crystal & space group & case & theory & remark & result & measured \\
\hline
AsP$_3$ & R3, #146 & neutral $\mathrm{P_{i}}$ defect, 36-atom supercell & hybrid DFT (HSE06) & - & theoretical widest gap near the Fermi level 0.405 eV; theoretical gap between filled and empty levels 0.000 eV & - \\
WTe$_2$ (tungsten(IV) telluride) & - & $\mathrm{Bi_{Te}}$ defect in a sheet, on 1 of 24 sublattice sites & hybrid DFT (HSE06) & - & theoretical widest gap near the Fermi level 1.301 eV; theoretical gap between filled and empty levels 0.000 eV & - \\
MgCdZn$_2$Te$_4$ & Pm, #6 & $\mathrm{As_{Te}}$ defect (next to 1 Cd, 2 Mg and 1 Zn), 12.5% As substitution & DFT (r2SCAN) & - & theoretical widest gap near the Fermi level 1.537 eV; theoretical gap between filled and empty levels 0.000 eV & - \\
In$_2$S$_3$ (indium sulphide) & Fddd, #70 & neutral $\mathrm{Vac_{S}}$ defect (site 1 of 2), 40-atom supercell & DFT (PBEsol) & - & theoretical widest gap near the Fermi level 0.853 eV; theoretical gap between filled and empty levels 0.000 eV & undoped In2S3 (I41/amd): band gap = 2.12 eV (powder, optical characterisation) \\
In$_2$Al$_3$Sb$_5$ & Cm, #8 & $\mathrm{Ga_{In}}$ defect, on 1 of 6 sublattice sites & hybrid DFT (HSE06) & - & theoretical widest gap near the Fermi level 1.261 eV; theoretical gap between filled and empty levels 1.261 eV & - \\
Sr$_8$AuP$_5$ & I$\bar{4}$, #82 & neutral $\mathrm{Vac_{Sr}}$ defect (site 1 of 2), 28-atom supercell & DD-RSH-CAM & - & theoretical widest gap near the Fermi level 0.912 eV; net spin moment of the cell 2 μB; largest spin moment on one atom 0.254 μB & - \\
chalcopyrite ZnGeP2 & I-42d & Pd substituting for Zn, 1 in 8 & DFT (r2SCAN) & - & theoretical widest gap near the Fermi level 1.004 eV; theoretical gap between filled and empty levels 0.000 eV & undoped ZnGeP2 (I-42d): band gap = 2.0 eV (single crystal, absorption edge and electroreflectance) \\
H2MnSeO5 & C2/c & neutral Mn-on-Se antisite, 36-atom cell & revTPSS & not the ground state & theoretical widest gap near the Fermi level 0.597 eV; theoretical gap between filled and empty levels 0.086 eV & - \\
Ga$_2$SeTe$_2$ & Cc, #9 & $\mathrm{P_{Se}}$ defect, on 1 of 6 sublattice sites & DD-r²SCANH & - & theoretical widest gap near the Fermi level 1.356 eV; theoretical gap between filled and empty levels 1.356 eV; net spin moment of the cell 1 μB; largest spin moment on one atom 0.466 μB & undoped Ga2SeTe2 (defect zincblende, vacancies without long-range order, F-43m): band gap = 1.27 eV (optical transmission and reflectance) \\
Na2AgTlF6 & R3 & - & DFT (PBEsol) & - & theoretical widest gap near the Fermi level 1.767 eV; theoretical gap between filled and empty levels 0.751 eV & - \\
Mg$_2$Cd$_3$S$_4$Te & I$\bar{4}$m2, #119 & $\mathrm{Ga_{Cd}}$ defect (next to 4 S), on 1 of 15 sublattice sites & hybrid DFT (HSE06) & - & theoretical widest gap near the Fermi level 1.389 eV; theoretical gap between filled and empty levels 0.000 eV & - \\
Zn$_3$Mo$_2$O$_9$ & P2$_1$/m, #11 & $\mathrm{Pt_{Zn}}$ defect (site 2 of 3), on 1 of 6 sublattice sites & hybrid DFT (HSE06) & - & theoretical widest gap near the Fermi level 3.200 eV; theoretical gap between filled and empty levels 3.200 eV & - \\
tetragonal strontium hafnium oxide & - & - & M08-HX & - & theoretical widest gap near the Fermi level 8.681 eV; theoretical gap between filled and empty levels 8.681 eV & SrHfO3 (cubic perovskite, Pm-3m): band gap = 6.1 eV \\
Ga$_2$AlSb$_3$ & Cc, #9 & $\mathrm{P_{Sb}}$ defect (site 1 of 3), 5.56% P substitution & hybrid DFT (HSE06) & - & theoretical widest gap near the Fermi level 1.192 eV; theoretical gap between filled and empty levels 1.192 eV & - \\
Mg$_2$Cd$_3$Te$_5$ & Cm, #8 & neutral $\mathrm{Vac_{Te}}$ defect (site 2 of 5), 30-atom supercell & DFT (LDA) & - & theoretical widest gap near the Fermi level 1.470 eV; theoretical gap between filled and empty levels 1.470 eV & Cd0.6Mg0.4Te (alloy, F-43m): band gap = 2.35 eV (film, 5 K) \\
cadmium silicon diphosphide chalcopyrite & - & $\mathrm{Ta_{Cd}}$ defect, on 1 of 10 sublattice sites & hybrid DFT (HSE06) & - & theoretical widest gap near the Fermi level 0.844 eV; theoretical gap between filled and empty levels 0.403 eV; net spin moment of the cell 1 μB; largest spin moment on one atom 0.452 μB & undoped CdSiP2 (chalcopyrite, I-42d): band gap = 2.15 eV \\
Ga$_2$Al$_5$P$_7$ & R3m, #160 & $\mathrm{As_{P}}$ defect (site 5 of 7), on 1 of 21 sublattice sites & hybrid DFT (HSE06) & - & theoretical widest gap near the Fermi level 2.211 eV; theoretical gap between filled and empty levels 2.211 eV & - \\
Ba3MgTa2O9 & P-3m1 & Mo substituting for Ta, 1 in 6 & DD-RSH-CAM & doubtful & theoretical widest gap near the Fermi level 3.353 eV & - \\
C (carbon) & Fd$\bar{3}$m, #227 & - & r²SCAN+rVV10 & - & theoretical widest gap near the Fermi level 4.298 eV; theoretical gap between filled and empty levels 4.298 eV & band gap = 5.47 eV (diamond II) \\
Ga$_8$Te$_2$Se$_3$S$_3$ & P1, #1 & neutral $\mathrm{Vac_{Te}}$ defect (site 2 of 2), 32-atom supercell & GW (G0W0@r²SCAN) & - & theoretical widest gap near the Fermi level 0.898 eV; theoretical gap between filled and empty levels 0.898 eV & - \\
Sr$_2$AlNbO$_6$ (strontium aluminum niobate) & Fm$\bar{3}$m, #225 & - & HLE16 & - & theoretical widest gap near the Fermi level 3.067 eV; theoretical gap between filled and empty levels 3.067 eV & - \\
SrMg$_2$WN$_4$ & Pmn2$_1$, #31 & - & hybrid DFT (HSE06) & - & theoretical widest gap near the Fermi level 3.895 eV; theoretical gap between filled and empty levels 3.895 eV & - \\
HfSi$_2$O$_6$ & C2/c, #15 & neutral $\mathrm{Vac_{O}}$ defect (site 1 of 3), 36-atom supercell & r²SCAN+rVV10 & - & theoretical widest gap near the Fermi level 3.847 eV; theoretical gap between filled and empty levels 3.847 eV & - \\
AgZnInSe$_3$ & Cm, #8 & $\mathrm{Tl_{In}}$ defect, on 1 of 6 sublattice sites & r²SCAN0 & - & theoretical widest gap near the Fermi level 1.742 eV; theoretical gap between filled and empty levels 1.742 eV & - \\
Sr$_2$TeI$_2$ & P$\bar{3}$m1, #164 & $\mathrm{Sb_{Te}}$ defect, on 1 of 7 sublattice sites & HSE06+D3(BJ) & - & theoretical widest gap near the Fermi level 2.185 eV; theoretical gap between filled and empty levels 0.650 eV; net spin moment of the cell 1 μB; largest spin moment on one atom 0.447 μB & - \\
LiLa$_2$RuO$_6$ & C2/m, #12 & - & hybrid DFT (HSE06) & not the ground state & theoretical widest gap near the Fermi level 2.250 eV; theoretical gap between filled and empty levels 2.250 eV; largest spin moment on one atom 1.835 μB & LiLa2RuO6 (P21/c): ordered moment = 2.2 μB (powder, for Ru, neutron diffraction) \\
Pb$_3$S$_2$Se & Cm, #8 & $\mathrm{N_{Se}}$ defect (site 2 of 2), on 1 of 6 sublattice sites & DFT (r2SCAN) & - & theoretical widest gap near the Fermi level 0.641 eV; theoretical gap between filled and empty levels 0.000 eV & - \\
Ca$_4$PAsBr$_2$ & P2/m, #10 & - & DFT (PBEsol) & - & theoretical widest gap near the Fermi level 1.308 eV; theoretical gap between filled and empty levels 1.308 eV & - \\
ilmenite NiTiO3 & R-3 & Sc substituting for Ni, 1 in 8 & r²SCAN+rVV10 & not the ground state & theoretical widest gap near the Fermi level 2.032 eV; theoretical gap between filled and empty levels 0.000 eV & - \\
Ga$_2$SeS & R$\bar{3}$m, #166 & $\mathrm{Cl_{S}}$ defect, on 1 of 8 sublattice sites & HSE06+D3(BJ) & doubtful & theoretical widest gap near the Fermi level 0.566 eV; net spin moment of the cell 0.500 μB; largest spin moment on one atom 0.045 μB & - \\
Cs$_3$GeF$_7$ & P4/mbm, #127 & neutral $\mathrm{Vac_{Cs}}$ defect (10-fold site), 44-atom supercell & hybrid DFT (HSE06) & - & theoretical widest gap near the Fermi level 6.913 eV; theoretical gap between filled and empty levels 0.022 eV; net spin moment of the cell 1 μB; largest spin moment on one atom 0.381 μB & - \\
Cu$_2$HgGeS$_3$Se & Cm, #8 & $\mathrm{In_{Hg}}$ defect, on 1 of 4 sublattice sites & hybrid DFT (HSE06) & - & theoretical widest gap near the Fermi level 0.718 eV; theoretical gap between filled and empty levels 0.000 eV & - \\